First-principles data

Within DFT (PBE), VGaO$_4$ in Pmc2$_1$ is found to have a hole effective mass (harmonic mean over directions) of 2.644 m_0.
Ca$_5$As$_3$H in P6$_3$/mcm (-2% isotropic strain within the (0001) plane) was studied in MACE-MPA-0+D3(BJ) (machine-learned potential), where its volume per atom equals 21.8 Å^3/atom.
Se in P3$_1$21 (+1% isotropic strain within the (0001) plane) was studied in PBE+D3(BJ), where its volume per atom equals 24.7 Å^3/atom. In experiments on unstrained Se (P3121), the volume is 27.26 Å³/atom (diffraction).
HfZrSr$_2$O$_6$ in P4/mmm was studied in SevenNet-l3i5 (machine-learned potential), where its formation energy from the elements equals -3.28 eV/atom.